[HSE06] Cd2Zn2S3Se [Fmm2, No. 42], copper-for-zinc substitution, dopant: Cu, 25%: computed largest spacing between adjacent energy levels near the Fermi level = 1.955 eV, computed highest occupied to lowest unoccupied eigenvalue gap = 0.000 eV
[r²SCAN0] Cd2Ge2P3As [C2], Si substituting for As, 1 in 4 (remark: doubtful): computed largest spacing between adjacent energy levels near the Fermi level = 1.187 eV
[HISS] delafossite AgInO2 [R-3m], Rh substituting for In, 1 in 7: computed largest spacing between adjacent energy levels near the Fermi level = 2.571 eV, computed highest occupied to lowest unoccupied eigenvalue gap = 2.571 eV [experimental value: undoped AgInO2 (α, delafossite, R-3m): band gap 1.92 eV]
[r2SCAN] rhombohedral barium titanium oxide, germanium-for-oxygen substitution, 1 out of 21 (remark: doubtful): computed largest spacing between adjacent energy levels near the Fermi level = 1.286 eV [experimental value: undoped BaTiO3 (tetragonal, P4mm): band gap 3.3 eV]
[HSE06] Cd3ZnS4 [P3m1], As substituting for S (site 5 of 8), 1 in 24: computed largest spacing between adjacent energy levels near the Fermi level = 0.777 eV, computed highest occupied to lowest unoccupied eigenvalue gap = 0.758 eV, net μ_spin per cell = 1 Bohr magnetons, maximum atom-resolved spin moment = 0.371 Bohr magnetons
[HSE06] rubidium palladium hydride Rb2PdH6 [Fm-3m, No. 225], neutral hydrogen-site vacancy, supercell size: 36 atoms: computed largest spacing between adjacent energy levels near the Fermi level = 1.857 eV, computed highest occupied to lowest unoccupied eigenvalue gap = 1.843 eV, net μ_spin per cell = 1 Bohr magnetons, maximum atom-resolved spin moment = 0.207 Bohr magnetons
[HSE06] scheelite-type BaMoO4 [I41/a], Pb substituting for Mo, 1 in 4 (remark: doubtful): computed largest spacing between adjacent energy levels near the Fermi level = 2.731 eV [experimental value: BaMoO4 (I41/a): optical gap 4.43 eV (at an unstated temperature, by optical absorption, on a single crystal)]
[DD-PBE0] Ca2Sn3O8 [C2/m], Ga substituting for Sn (site 1 of 2), 1 in 6: computed largest spacing between adjacent energy levels near the Fermi level = 3.737 eV, computed highest occupied to lowest unoccupied eigenvalue gap = 1.244 eV, net μ_spin per cell = 1 Bohr magnetons, maximum atom-resolved spin moment = 0.236 Bohr magnetons
[M06-2X] Mg2Cd4S3Se3 [P2/m, No. 10]: computed largest spacing between adjacent energy levels near the Fermi level = 3.945 eV, computed highest occupied to lowest unoccupied eigenvalue gap = 3.945 eV
[HSE06] ZrSe2I2, hafnium-for-zirconium substitution in a sheet, dopant: Hf, 25%: computed largest spacing between adjacent energy levels near the Fermi level = 2.202 eV, computed highest occupied to lowest unoccupied eigenvalue gap = 2.202 eV
[DD-r²SCANH] calcium carbonate [P-1, No. 2], neutral native carbon interstitial, supercell size: 30 atoms: computed largest spacing between adjacent energy levels near the Fermi level = 5.792 eV, computed highest occupied to lowest unoccupied eigenvalue gap = 5.792 eV
[LDA] monoclinic HfO2 [P21/c], Cd substituting for Hf, 12.5% Cd: computed largest spacing between adjacent energy levels near the Fermi level = 3.848 eV, computed highest occupied to lowest unoccupied eigenvalue gap = 0.000 eV [experimental value: undoped HfO2 (monoclinic, P21/c): band gap 5.7 eV]
[M08-HX] ScBi3Sb2Te9 [P3m1, No. 156]: computed largest spacing between adjacent energy levels near the Fermi level = 2.979 eV, computed highest occupied to lowest unoccupied eigenvalue gap = 2.979 eV
[r2SCAN] caesium hexafluorosilicate [Fm-3m, No. 225], antimony-for-silicon substitution, 1 out of 4: computed largest spacing between adjacent energy levels near the Fermi level = 3.891 eV, computed highest occupied to lowest unoccupied eigenvalue gap = 0.749 eV
[HLE16] Ba2GeTe2F2 [P-4m2, No. 115], antimony-for-tellurium substitution, 1 out of 8: computed largest spacing between adjacent energy levels near the Fermi level = 0.752 eV, computed highest occupied to lowest unoccupied eigenvalue gap = 0.000 eV
[r²SCAN+rVV10] LiLa2FeO6 [R-3], Lu substituting for La, 1 in 8 (remark: not the ground state): computed largest spacing between adjacent energy levels near the Fermi level = 1.221 eV, computed highest occupied to lowest unoccupied eigenvalue gap = 1.221 eV
[HSE06] two-layer pseudowollastonite (monocalcium silicate) [C2/c, No. 15], gold-for-silicon substitution (site 2 of 2), 1 out of 6: computed largest spacing between adjacent energy levels near the Fermi level = 2.694 eV, computed highest occupied to lowest unoccupied eigenvalue gap = 1.839 eV, net μ_spin per cell = 1 Bohr magnetons, maximum atom-resolved spin moment = 0.392 Bohr magnetons
[ωB97X] lithium aluminum diselenide [I-42d, No. 122]: computed largest spacing between adjacent energy levels near the Fermi level = 8.410 eV, computed highest occupied to lowest unoccupied eigenvalue gap = 8.410 eV [experimental value: LiAlSe2 (Pna21): band gap 3.6 eV (powder, optical band gap)]
[HSE06] Cd2SSe [Pmmn], neutral S-on-Se antisite, 32-atom cell: computed largest spacing between adjacent energy levels near the Fermi level = 0.668 eV, computed highest occupied to lowest unoccupied eigenvalue gap = 0.668 eV
[HSE06] francium scandium indium chloride Fr2ScInCl6 [Fm-3m, No. 225], neutral chlorine-site vacancy, supercell size: 30 atoms: computed largest spacing between adjacent energy levels near the Fermi level = 2.403 eV, computed highest occupied to lowest unoccupied eigenvalue gap = 1.192 eV, net μ_spin per cell = 1 Bohr magnetons, maximum atom-resolved spin moment = 0.234 Bohr magnetons
[HSE06] Li2HfTeO6 [R3, No. 146]: computed largest spacing between adjacent energy levels near the Fermi level = 5.104 eV, computed highest occupied to lowest unoccupied eigenvalue gap = 5.104 eV [experimental value: band gap 3.98 eV (powder)]
[r²SCANh] strontium calcium hafnium oxide Sr3CaHf4O12 [Pm, No. 6]: computed largest spacing between adjacent energy levels near the Fermi level = 5.699 eV, computed highest occupied to lowest unoccupied eigenvalue gap = 5.699 eV
[HSE06] chalcopyrite silver aluminum disulfide, rhodium-for-silver substitution, 1 out of 10 (remark: doubtful): computed largest spacing between adjacent energy levels near the Fermi level = 1.852 eV [experimental value: undoped AgAlS2 (chalcopyrite, I-42d): band gap 3.13 eV]
[PBEsol] YSc4In3N8 [Pm], neutral N vacancy (site 2 of 8), 32-atom cell (remark: doubtful: the moment doesn't fit the electron count, so bands are partly filled on this k-mesh): computed largest spacing between adjacent energy levels near the Fermi level = 0.924 eV, computed highest occupied to lowest unoccupied eigenvalue gap = 0.000 eV
[r2SCAN] Al5AsSb4 [I-4, No. 82], phosphorus-for-antimony substitution, 1 out of 16: computed largest spacing between adjacent energy levels near the Fermi level = 1.470 eV, computed highest occupied to lowest unoccupied eigenvalue gap = 1.470 eV
[HISS] gallium aluminum nitride Ga4AlN5 [Imm2, No. 44], boron-for-gallium substitution (site 2 of 2), dopant: B, 5% (remark: doubtful: the cell isn't fully relaxed): computed largest spacing between adjacent energy levels near the Fermi level = 4.590 eV, computed highest occupied to lowest unoccupied eigenvalue gap = 4.590 eV [experimental value: Al0.2Ga0.8N (alloy, P63mc): band gap 3.81 eV (film, photoluminescence peak)]
[r²SCAN+D3(BJ)] gamma-GaSe [R3m], Na substituting for Ga (site 1 of 2), 1 in 14: computed largest spacing between adjacent energy levels near the Fermi level = 0.634 eV, computed highest occupied to lowest unoccupied eigenvalue gap = 0.634 eV [experimental value: undoped GaSe (R3m): band gap 2.0 eV]
[N12-SX] Cs3RbTe2 [P-4m2], Sb substituting for Te, 1 in 8: computed largest spacing between adjacent energy levels near the Fermi level = 0.947 eV, computed highest occupied to lowest unoccupied eigenvalue gap = 0.771 eV, net μ_spin per cell = 1 Bohr magnetons, maximum atom-resolved spin moment = 0.465 Bohr magnetons
[HSE06] Lu2Sn2O7 [Fd-3m], Ti substituting for Lu, 1 in 8 (remark: doubtful): computed largest spacing between adjacent energy levels near the Fermi level = 2.461 eV
[r²SCAN+D3(BJ)-ATM+SOC] Cd3Zn3SeTe5 [P1, No. 1], silver-for-cadmium substitution (site 2 of 3), 1 out of 6: computed largest spacing between adjacent energy levels near the Fermi level = 0.416 eV, computed highest occupied to lowest unoccupied eigenvalue gap = 0.000 eV
[r²SCAN+rVV10+SOC] clinopyroxene magnesium metagermanate, lead-for-magnesium substitution (site 1 of 2), dopant: Pb, 25%: computed largest spacing between adjacent energy levels near the Fermi level = 2.751 eV, computed highest occupied to lowest unoccupied eigenvalue gap = 2.751 eV [experimental value: undoped MgGeO3 (Pbca): optical gap 5.68 eV (polycrystal, 295 K, diffuse reflectance)]
[HSE06] rubidium silver hafnium sulfide Rb2Ag2HfS4 [C222, No. 21], niobium-for-hafnium substitution, 1 out of 4: computed largest spacing between adjacent energy levels near the Fermi level = 1.743 eV, computed highest occupied to lowest unoccupied eigenvalue gap = 0.959 eV, net μ_spin per cell = 1 Bohr magnetons, maximum atom-resolved spin moment = 0.609 Bohr magnetons